{"compound": "Tl2AgMnTe4", "space_group": "I-42m, tetragonal", "method": "PET-OMat-S (machine-learned potential)", "formation enthalpy [eV per atom]": -0.15}
{"compound": "Sn4Cd4SeSTe6", "space_group": "P-1", "method": "WC", "density of states within about 0.4 eV of the Fermi energy [states/eV per atom]": 0.191}
{"compound": "NaCl-type cerium nitride", "system": "-0.5% biaxial strain in the (111) plane", "method": "MACE-MPA-0 (machine-learned potential)", "energy relative to the unstrained structure [meV per atom]": 0.685, "half-trace of the in-plane stress tensor (compression negative) [GPa]": -1.370}
{"compound": "MgCo2AsP", "space_group": "Fmm2", "system": "I4mm order", "method": "PBEsol+DMFT", "largest lasting magnetic moment of any d shell in the paramagnetic regime [μ_B]": 0.210, "largest instantaneous d-electron local moment [μ_B]": 1.356, "ratio of the quasiparticle effective mass to the band mass": 1.371}
{"compound": "BF2", "space_group": "P2_1/c, monoclinic", "system": "at 2 GPa", "method": "HSE06+D3", "lattice parameter along the a axis [Å]": 4.520, "length of lattice vector b [Å]": 6.452, "lattice parameter c [Å]": 5.949, "density ρ [g/cm³]": 2.274, "average nearest-neighbor distance [Å]": 1.322, "shortest B nearest-neighbour distance [Å]": 1.319, "measured": "BF2 (P21/c): a = 4.826 Å (single crystal, single-crystal X-ray diffraction, on the paper's own axes); BF2 (monoclinic, P21/c) at ambient pressure: density 1.92 g/cm³ (calculated from crystal structure)"}
{"compound": "Cu2BeF4", "space_group": "I-42m, tetragonal", "method": "PET-MAD-S 1.6 (machine-learned potential)", "lowest optical phonon frequency at Γ (imaginary shown as negative) [cm^-1]": -91.01}
{"compound": "Al3Cu4PtRu2", "space_group": "P3m1, trigonal", "method": "MACE-MPA-0 (machine-learned potential)", "formation enthalpy [eV per atom]": 0.00}
{"compound": "Pd5Ca", "space_group": "F-43m, cubic", "method": "GGA-PBEsol", "density of states within about 0.2 eV of the Fermi energy [states/eV per atom]": 0.699}
{"compound": "AlGaS2", "space_group": "I4/mcm, tetragonal", "method": "r²SCAN", "electron effective mass [m₀]": 0.28}
{"compound": "RaAg2SiS4", "space_group": "I222", "system": "on the lattice of RaAg2SiSe4", "method": "HSE", "theoretical band gap [eV]": 2.03}
{"compound": "Ta2BaSe2S4", "space_group": "Cm, monoclinic", "system": "at 1 GPa", "method": "MS-B86bl", "mh* (harmonic average over directions) [m₀]": 0.497}
{"compound": "SnSr3S", "space_group": "Pm-3m, cubic", "method": "MACE-MPA-0 (machine-learned potential)", "mean atomic volume [Å3/atom]": 36.1}
{"compound": "Mg3Hg3Se4Te2", "space_group": "P3m1", "method": "PET-OMAD-S+D3(BJ) (machine-learned potential)", "GH [GPa]": 10.85, "polycrystalline Young's modulus (Hill) [GPa]": 30.22, "C11 [GPa]": 67.08, "C12 [GPa]": 41.18, "C13 [GPa]": 35.02, "C33 [GPa]": 68.77}
{"compound": "TiCaSeO6", "space_group": "P312, trigonal", "method": "r²SCAN", "GH [GPa]": 57.49, "polycrystalline Young's modulus (Hill) [GPa]": 148.6, "C11 [GPa]": 271.3, "C12 [GPa]": 130.0, "C13 [GPa]": 59.83}
{"compound": "MgYPd", "space_group": "P-62m", "method": "r²SCAN", "formation enthalpy [eV per atom]": -0.71}
{"compound": "Hf4CN", "space_group": "I-4m2", "method": "MACE-MPA-0 (machine-learned potential)", "mean atomic volume [Å3/atom]": 15.9}
{"compound": "SnAl2MgO6", "space_group": "P-3m1, trigonal", "system": "at 6 GPa", "method": "HSE06+D3", "mean atomic volume [Å3/atom]": 10.4}
{"compound": "Ga6AsP5", "space_group": "C222, orthorhombic", "system": "-0.8% uniaxial strain along [010]", "method": "r²SCAN", "energy relative to the unstrained structure [meV per atom]": 0.431, "axial stress under uniaxial loading (tensile positive) [GPa]": -0.802}
{"compound": "AlAg6In", "space_group": "P4/mmm, tetragonal", "method": "WC", "mean atomic volume [Å3/atom]": 17.1}
{"compound": "Fe6Ga2Al", "space_group": "C2/m", "method": "r²SCAN", "density of states within about 0.2 eV of the Fermi energy [states/eV per atom]": 0.348, "spin polarization near EF [%]": -16.76, "max. atomic spin moment ms [μ_B]": 2.726}
{"compound": "Be3HgS3Te", "space_group": "P3m1, trigonal", "method": "r²SCAN", "electron effective mass [m₀]": 0.30}
{"compound": "MgTlO6I", "space_group": "P312", "method": "SCAN", "mean atomic volume [Å3/atom]": 12.1}
{"compound": "Al4CuNiCo2", "space_group": "Pmm2, orthorhombic", "method": "DFT-LDA", "density of states within about 0.2 eV of the Fermi energy [states/eV per atom]": 0.392}
{"compound": "HgCd3Se2Te2", "space_group": "Amm2, orthorhombic", "method": "PET-OMat-S (machine-learned potential)", "formation enthalpy [eV per atom]": -0.44}